| compound | symmetry | functional | remark | result | observed |
|---|---|---|---|---|---|
| hexagonal SnPd₂Y | #194 | PET-MAD-S 1.6 (machine-learned potential) | - | elastic stiffness constant C44 39.29 GPa; Poisson's ratio ν_H in the Hill approximation 0.322; longitudinal wave speed c_L in a polycrystal 4.319 km/s; transverse elastic wave velocity in the polycrystal 2.215 km/s; θ_D from elastic constants 271.3 K | SnPd2Y (cubic L21 Heusler, Fm-3m): Debye temperature 210 K (ceramic, calorimetric, relaxation calorimetry) |
| tetragonal RhLaMgSi₂ | #119 | PET-OMat-S (machine-learned potential) | - | elastic stiffness constant C44 72.73 GPa; Poisson's ratio ν_H in the Hill approximation 0.270; longitudinal wave speed c_L in a polycrystal 5.591 km/s; transverse elastic wave velocity in the polycrystal 3.138 km/s; θ_D from elastic constants 389.8 K | - |
| trigonal AuLaPH | #156 | DFT (r2SCAN) | - | elastic stiffness constant C44 53.61 GPa; Poisson's ratio ν_H in the Hill approximation 0.259; longitudinal wave speed c_L in a polycrystal 4.230 km/s; transverse elastic wave velocity in the polycrystal 2.412 km/s; θ_D from elastic constants 305.7 K | - |
| trigonal ordered Hg₀.₅Zn₀.₅Te | #156 | MACE-MPA-0 (machine-learned potential) | - | elastic stiffness constant C44 14.37 GPa; Poisson's ratio ν_H in the Hill approximation 0.317; longitudinal wave speed c_L in a polycrystal 3.058 km/s; transverse elastic wave velocity in the polycrystal 1.581 km/s; θ_D from elastic constants 163.9 K | - |
| tetragonal MoGeO₄ | #109 | PET-OMat-S (machine-learned potential) | - | elastic stiffness constant C44 87.42 GPa; Poisson's ratio ν_H in the Hill approximation 0.291; longitudinal wave speed c_L in a polycrystal 7.580 km/s; transverse elastic wave velocity in the polycrystal 4.112 km/s; θ_D from elastic constants 616.8 K | - |
| Mg3Ir2RhGa3 | P-62m | PET-OMAD-S (machine-learned potential) | - | elastic stiffness constant C44 57.62 GPa; Poisson's ratio ν_H in the Hill approximation 0.336; longitudinal wave speed c_L in a polycrystal 4.512 km/s; transverse elastic wave velocity in the polycrystal 2.241 km/s; θ_D from elastic constants 301.3 K | - |
| Ir3RhAl4 | I4/mmm | PET-OMAD-S (machine-learned potential) | - | elastic stiffness constant C44 126.9 GPa; Poisson's ratio ν_H in the Hill approximation 0.285; longitudinal wave speed c_L in a polycrystal 5.445 km/s; transverse elastic wave velocity in the polycrystal 2.988 km/s; θ_D from elastic constants 418.6 K | - |
| geikielite (MgTiO3) | R-3 | PET-MAD-S 1.6+D3(BJ) (machine-learned potential) | - | elastic stiffness constant C44 87.63 GPa; Poisson's ratio ν_H in the Hill approximation 0.270; longitudinal wave speed c_L in a polycrystal 8.707 km/s; transverse elastic wave velocity in the polycrystal 4.891 km/s; θ_D from elastic constants 749.5 K | longitudinal speed of sound 8.38 km/s (ilmenite structure, polycrystal), transverse speed of sound 4.49 km/s (ilmenite structure, polycrystal), Debye temperature 687 K (from elastic constants, from the density and sound velocities measured by Liebermann) |
| tetragonal Ir₂TaScCa | #119 | PET-MAD-S 1.6 (machine-learned potential) | - | elastic stiffness constant C44 17.46 GPa; Poisson's ratio ν_H in the Hill approximation 0.376; longitudinal wave speed c_L in a polycrystal 3.925 km/s; transverse elastic wave velocity in the polycrystal 1.749 km/s; θ_D from elastic constants 213.1 K | - |
| tetragonal H₄NBr | - | rev-vdW-DF2 | - | elastic stiffness constant C44 9.58 GPa; Poisson's ratio ν_H in the Hill approximation 0.228 | - |
| tetragonal MoNb₂Hf | #123 | PET-MAD-S 1.6 (machine-learned potential) | - | elastic stiffness constant C44 61.58 GPa; Poisson's ratio ν_H in the Hill approximation 0.295; longitudinal wave speed c_L in a polycrystal 4.558 km/s; transverse elastic wave velocity in the polycrystal 2.459 km/s; θ_D from elastic constants 309.1 K | - |
| tetragonal In₅TiSc₄ | #123 | PET-OMat-S (machine-learned potential) | - | elastic stiffness constant C44 56.38 GPa; Poisson's ratio ν_H in the Hill approximation 0.277; longitudinal wave speed c_L in a polycrystal 4.362 km/s; transverse elastic wave velocity in the polycrystal 2.424 km/s; θ_D from elastic constants 287.5 K | - |
| tetragonal ZnNiCoTi | #119 | PET-OMat-S (machine-learned potential) | - | elastic stiffness constant C44 103.4 GPa; Poisson's ratio ν_H in the Hill approximation 0.348; longitudinal wave speed c_L in a polycrystal 5.603 km/s; transverse elastic wave velocity in the polycrystal 2.704 km/s; θ_D from elastic constants 390.9 K | - |
| Sr3Ti2O6 | I4/mmm | SevenNet-0 (machine-learned potential) | - | elastic stiffness constant C44 48.20 GPa; Poisson's ratio ν_H in the Hill approximation 0.288 | - |
| tetragonal ordered Mg₀.₅Cd₀.₅S₀.₇₅Se₀.₂₅ | #123 | DFT (r2SCAN) | - | elastic stiffness constant C44 43.44 GPa; Poisson's ratio ν_H in the Hill approximation 0.264; longitudinal wave speed c_L in a polycrystal 5.412 km/s; transverse elastic wave velocity in the polycrystal 3.064 km/s; θ_D from elastic constants 374.9 K | - |
| tetragonal NiPt₂Fe₂Mn | #123 | SevenNet-0 (machine-learned potential) | not the ground state | elastic stiffness constant C44 58.26 GPa; Poisson's ratio ν_H in the Hill approximation 0.396; longitudinal wave speed c_L in a polycrystal 5.309 km/s; transverse elastic wave velocity in the polycrystal 2.203 km/s; θ_D from elastic constants 320.8 K | - |
| tetragonal SnHgCs₂Te₄ | #121 | PET-OMat-S (machine-learned potential) | - | elastic stiffness constant C44 3.04 GPa; Poisson's ratio ν_H in the Hill approximation 0.322; longitudinal wave speed c_L in a polycrystal 1.915 km/s; transverse elastic wave velocity in the polycrystal 0.981 km/s; θ_D from elastic constants 93.87 K | - |
| tetragonal Sc₄YMg | #123 | PET-OMat-S (machine-learned potential) | - | elastic stiffness constant C44 34.96 GPa; Poisson's ratio ν_H in the Hill approximation 0.307; longitudinal wave speed c_L in a polycrystal 4.789 km/s; transverse elastic wave velocity in the polycrystal 2.526 km/s; θ_D from elastic constants 285.2 K | - |
| CdAt2 | R-3m | PET-MAD-S 1.6+D3(BJ) (machine-learned potential) | - | elastic stiffness constant C44 7.80 GPa; Poisson's ratio ν_H in the Hill approximation 0.292 | - |
| TiMo8 | I4/mmm | PET-OMat-S (machine-learned potential) | - | elastic stiffness constant C44 80.67 GPa; Poisson's ratio ν_H in the Hill approximation 0.316; longitudinal wave speed c_L in a polycrystal 6.170 km/s; transverse elastic wave velocity in the polycrystal 3.199 km/s; θ_D from elastic constants 425.1 K | - |
| chalcopyrite-type ZnSiP₂ | - | hybrid DFT (HSE06) | - | elastic stiffness constant C44 74.88 GPa; Poisson's ratio ν_H in the Hill approximation 0.240; longitudinal wave speed c_L in a polycrystal 7.075 km/s; transverse elastic wave velocity in the polycrystal 4.137 km/s; θ_D from elastic constants 511.0 K | Debye temperature 445 K (chalcopyrite, calorimetric, 0 K value, low-temperature specific heat) |
| hexagonal ordered K₂Mg₀.₅Cd₀.₅Sn | #187 | PET-MAD-S 1.6 (machine-learned potential) | - | elastic stiffness constant C44 11.33 GPa; Poisson's ratio ν_H in the Hill approximation 0.173; longitudinal wave speed c_L in a polycrystal 3.162 km/s; transverse elastic wave velocity in the polycrystal 1.988 km/s; θ_D from elastic constants 197.3 K | - |
| SnP2O6F2 | P-3 | SevenNet-l3i5+D3(BJ) (machine-learned potential) | - | elastic stiffness constant C44 15.94 GPa; Poisson's ratio ν_H in the Hill approximation 0.139 | - |
| KFeAs | P4/nmm | MACE-MPA-0 (machine-learned potential) | - | elastic stiffness constant C44 2.70 GPa; Poisson's ratio ν_H in the Hill approximation 0.292 | - |
| tetragonal Ca₃PClBr₂ | #123 | WC | - | elastic stiffness constant C44 18.70 GPa; Poisson's ratio ν_H in the Hill approximation 0.234; longitudinal wave speed c_L in a polycrystal 5.026 km/s; transverse elastic wave velocity in the polycrystal 2.962 km/s; θ_D from elastic constants 325.0 K | - |
| LaRhNiSi2 | P4/nmm | MACE-MPA-0 (machine-learned potential) | - | elastic stiffness constant C44 70.38 GPa; Poisson's ratio ν_H in the Hill approximation 0.276; longitudinal wave speed c_L in a polycrystal 5.112 km/s; transverse elastic wave velocity in the polycrystal 2.844 km/s; θ_D from elastic constants 367.5 K | - |
| Fe2Pt2Ni3 | I4/mmm | PET-OMat-S (machine-learned potential) | - | elastic stiffness constant C44 58.18 GPa; Poisson's ratio ν_H in the Hill approximation 0.349; longitudinal wave speed c_L in a polycrystal 4.496 km/s; transverse elastic wave velocity in the polycrystal 2.166 km/s; θ_D from elastic constants 311.4 K | - |
| rhombohedral SnInCu | #166 | PET-OMat-S (machine-learned potential) | - | elastic stiffness constant C44 24.22 GPa; Poisson's ratio ν_H in the Hill approximation 0.331; longitudinal wave speed c_L in a polycrystal 3.367 km/s; transverse elastic wave velocity in the polycrystal 1.691 km/s; θ_D from elastic constants 200.9 K | - |
| LaB2C | R-3m | PET-OMat-S (machine-learned potential) | - | elastic stiffness constant C44 79.41 GPa; Γ-point frequency of the computational cell's topmost phonon branch 1367 cm⁻¹; Poisson's ratio ν_H in the Hill approximation 0.210; longitudinal wave speed c_L in a polycrystal 7.057 km/s; transverse elastic wave velocity in the polycrystal 4.278 km/s; θ_D from elastic constants 602.2 K | - |
| tetragonal MoNb₈ | #139 | PET-MAD-S 1.6 (machine-learned potential) | - | elastic stiffness constant C44 13.55 GPa; Poisson's ratio ν_H in the Hill approximation 0.414; longitudinal wave speed c_L in a polycrystal 4.063 km/s; transverse elastic wave velocity in the polycrystal 1.557 km/s; θ_D from elastic constants 200.7 K | - |
| tetragonal Na₂K₂OBr₂ | #139 | DFT (PBEsol) | - | elastic stiffness constant C44 8.05 GPa; Γ-point frequency of the computational cell's topmost phonon branch 402.9 cm⁻¹; Poisson's ratio ν_H in the Hill approximation 0.286; longitudinal wave speed c_L in a polycrystal 3.544 km/s; transverse elastic wave velocity in the polycrystal 1.940 km/s; θ_D from elastic constants 212.8 K | - |
| tetragonal ZnRhIrTa | #119 | PET-OMat-S (machine-learned potential) | - | elastic stiffness constant C44 113.4 GPa; Poisson's ratio ν_H in the Hill approximation 0.333 | - |